Simulation summary

Task: estimate the PET-OMAD-S (machine-learned potential) result for YSc2N3 (space group P2/m, no. 10).
Answer: volume 12.2 Å³ per atom

Q: What does PET-OMAD-S (machine-learned potential) give for AgY2Ge2 (space group P4/mbm, no. 127) ((100) biaxial strain, ε = +2%)?
A: The energy relative to the unstrained cell is 5.727 meV/atom and the mean in-plane stress, positive in tension is 2.169 GPa.

Q: What does WC give for Au2HgSiTe4 (space group I-42m, no. 121) (remark: without LO-TO splitting)?
A: The top optical phonon is 327 cm⁻¹.

Q: What does DFT (r2SCAN) give for Zr4Ni4GeSi3 (space group Pm, no. 6) (remark: doubtful: it includes the strain energy of another functional's geometry)?
A: The energy of formation is -0.91 eV per atom.

Task: estimate the PBE+D3 result for a nanosheet of CdPbO2 (biaxial in-plane strain ε = -2%).
Answer: mean electron mass 0.86 electron masses

Task: estimate the DFT (LDA) result for Cu2NI (space group I-4m2, no. 119).
Answer: lattice constant a 3.544 Å, lattice constant c 11.96 Å, density 5.927 g/cm³, mean distance to the nearest neighbour 2.009 Å, shortest distance from I to its first shell of neighbours 2.586 Å and longest distance from I to its first shell of neighbours 2.586 Å

Q: What does LDA (VWN) give for WMoS4 (space group P-6m2, no. 187)?
A: The calculated band gap is 0.73 eV.
In the lab, WMoS4 (alloy, P63/mmc) shows a band gap of 1.4 eV (photoluminescence at ambient conditions).

Q: What does HSE06@PBE give for GeSiN2O (space group Cm, no. 8)?
A: The calculated band gap is 5.15 eV.

Task: estimate the DFT-PBEsol result for omega-Ta (space group P6/mmm, no. 191).
Answer: volume 18.0 Å³ per atom
Experimentally, Ta (P-421m) has a volume of 18.44 Å³/atom (295 K, diffraction).

Task: estimate the MACE-MPA-0 (machine-learned potential) result for Ti2Si3C5 (space group P3m1).
Answer: volume 11.6 Å³ per atom

Q: What does DFT (LDA) give for In2SiF6 (space group Fm-3m, no. 225)?
A: The calculated smallest direct gap is 3.356 eV.

Q: What does PET-OMAD-S (machine-learned potential) give for Sc2InN3 (space group C2/m) (-0.8% biaxial strain in the (001) plane)?
A: The volume is 11.5 Å³ per atom.

Task: estimate the PET-OMat-S (machine-learned potential) result for HfTi3O8 (space group C2/m, no. 12) (uniaxial strain ε = -0.8% along [001]).
Answer: volume 11.2 Å³ per atom

Task: estimate the HSE06@PBE result for WMoO6 (space group Imma, no. 74) (pressure: 4.5 GPa).
Answer: calculated band gap 1.81 eV

Task: estimate the rVV10 result for Ge2Sc2O5 (space group P-3m1, no. 164) (remark: without LO-TO splitting).
Answer: top optical phonon 517 cm⁻¹

Task: estimate the DFT-PBEsol result for SnSi5C6 (space group P3m1, no. 156) ((0001) biaxial strain, ε = -1.6%).
Answer: energy relative to the unstrained cell 9.719 meV/atom and mean in-plane stress, positive in tension -8.853 GPa

Q: What does GFN1-xTB (tight binding) give for TiSi6C7 (space group R3m, no. 160) (uniaxial strain ε = +1.5% along [0001])?
A: The mean electron mass is 1.77 electron masses.

Task: estimate the rVV10 result for Pt3SSe5 (space group P3m1, no. 156).
Answer: density of states within about 0.2 eV of the Fermi level 0.215 states/eV per atom

Q: What does HSE06@PBE give for LaYS3 (space group P3m1, no. 156) (uniaxial strain ε = +0.5% along [11-20])?
A: The calculated smallest direct gap is 3.125 eV.
When unstrained LaYS3 (P21/m) is measured, the band gap is 2.0 eV (at an unstated temperature).

Task: estimate the DFT-PBE result for GdB5C (space group P4mm, no. 99) (lattice fixed to that of LaB5C).
Answer: net moment 0.94 μB per atom

Task: estimate the PW91 result for a nanosheet of SnCdO2 (remark: doubtful).
Answer: ionization potential 3.77 eV

Q: What does MACE-MPA-0 (machine-learned potential) give for HfTiNb2N4 (space group P2/m, no. 10) ((001) biaxial strain, ε = +1.5%)?
A: The volume is 10.9 Å³ per atom.

Q: What does DFT-PBEsol give for zinc-blende SnGe (pressure: 1.5 GPa)?
A: The volume is 28.0 Å³ per atom.

Q: What does DFT-PBE give for kesterite Cu2ZnSnS4 (uniaxial strain ε = +0.8% along [001])?
A: The mean transverse strain is -0.301 %.